Simulation summary

1. HfTeSe (No. 12): rVV10 (remark: without LO-TO splitting) highest phonon wavenumber at q = 0 (without LO–TO splitting) 193 cm⁻¹
2. IrRh2Pt (I-4m2): SevenNet-0 (machine-learned potential) (remark: without LO-TO splitting) highest phonon wavenumber at q = 0 (without LO–TO splitting) 159 cm⁻¹
3. CSe2 (Cmce): PET-OMAD-S+D3(BJ) (machine-learned potential) (remark: doubtful: it relaxed to a cell whose proportions differ from the given one's by over 8%; without LO-TO splitting) highest phonon wavenumber at q = 0 (without LO–TO splitting) 1287 cm⁻¹
4. α-CF4 (C2/c), at 2 GPa: rVV10 (remark: without LO-TO splitting) highest phonon wavenumber at q = 0 (without LO–TO splitting) 1219 cm⁻¹
5. alpha-MgH₂ (No. 136), under 3 GPa: PET-OMAD-S (machine-learned potential) (remark: without LO-TO splitting) highest phonon wavenumber at q = 0 (without LO–TO splitting) 1574 cm⁻¹
6. Ti₃Mg₅ (No. 47): HSE06 hybrid DFT (remark: doubtful: it relaxed to a cell whose proportions differ from the given one's by over 8%; without LO-TO splitting) highest phonon wavenumber at q = 0 (without LO–TO splitting) 310 cm⁻¹
7. In₃AlAs₂Sb₂ (No. 35), uniaxial strain ε = -1% along [010]: DFT (PBEsol) (remark: without LO-TO splitting) highest phonon wavenumber at q = 0 (without LO–TO splitting) 307 cm⁻¹
8. MgCu₂GeSeTe₃ (No. 8): PET-MAD-S 1.6+D3(BJ) (machine-learned potential) (remark: without LO-TO splitting) highest phonon wavenumber at q = 0 (without LO–TO splitting) 286 cm⁻¹
9. zinc-blende Si₀.₅Ge₀.₅ (No. 216), (111) plane strained biaxially by +1.2%: r2SCAN meta-GGA (remark: without LO-TO splitting) highest phonon wavenumber at q = 0 (without LO–TO splitting) 412 cm⁻¹; vs expt.: Si0.5Ge0.5 (diamond-type random alloy, Fd-3m): highest zone-centre phonon 490 cm⁻¹ (film, 300 K, Raman scattering)
10. HfIn₅ (No. 65): DFT (PBEsol) (remark: without LO-TO splitting) highest phonon wavenumber at q = 0 (without LO–TO splitting) 151 cm⁻¹
11. ordered Mg₀.₅Zn₀.₅S (No. 33): DFT (PBEsol) (remark: without LO-TO splitting) highest phonon wavenumber at q = 0 (without LO–TO splitting) 358 cm⁻¹
12. Zr₂Co₂Cu (No. 71): HSE06 hybrid DFT (remark: without LO-TO splitting) highest phonon wavenumber at q = 0 (without LO–TO splitting) 305 cm⁻¹
13. Pb₃PtS₇Te (No. 160), fixed Sn₃PtS₇Te cell: r2SCAN meta-GGA (remark: doubtful: differences from other cells or methods may come from unequal k-meshes, smearings or other settings; without LO-TO splitting) highest phonon wavenumber at q = 0 (without LO–TO splitting) 319 cm⁻¹
14. Na₂TiF₆ (No. 189): r2SCAN meta-GGA (remark: without LO-TO splitting) highest phonon wavenumber at q = 0 (without LO–TO splitting) 519 cm⁻¹
15. WMo₂ (No. 69): vdW-DF2 (remark: without LO-TO splitting) highest phonon wavenumber at q = 0 (without LO–TO splitting) 219 cm⁻¹
16. LaYGaIn (F-43m): HSE12 (remark: without LO-TO splitting) highest phonon wavenumber at q = 0 (without LO–TO splitting) 136 cm⁻¹